MACE-MPA-0 (machine-learned potential) predicts that NbPtSi (F-43m) has an E$_{form}$ of -0.44 eV/atom.
RPBE predicts that GeSiO$_4$ (P6$_3$, no. 173) ((0001) biaxial strain, ε = -1.5%) has a calculated energy gap of 4.34 eV.
r2SCAN meta-GGA gives Al$_3$Sc$_4$N$_7$ (R$\bar{3}$m, no. 166) (R$\bar{3}$m-type order, 29% pairs of dissimilar atoms) a volume of 10.1 Å3/atom.
In the lab, CuCaP (hexagonal, planar Cu-P sheets, P63/mmc) shows a band gap of 0.9 eV (film, optical transmission and reflection). r2SCAN meta-GGA predicts that CuCaP (P6$_3$/mmc, no. 194) has a calculated energy gap of 0.00 eV.